Crystal; Space group; System; Method; Cell volume per atom [Å3/atom]; experiment
Ti5MoIr6; Pm, No. 6; ε_biax = +1.5% in the (010) plane; PET-OMAD-S (machine-learned potential); 14.9; -
α-CsPbBr3; -; ε_biax = +1.5% in the (001) plane; DFT-LDA; 39.8; unstrained CsPbBr3 (Pm-3m): volume = 40.45 Å³/atom (diffraction)
GeBiGaS4; I-4m2, No. 119; -; WC; 21.8; -
PbSiCSn; R3m, No. 160; -; rev-vdW-DF2; 20.9; -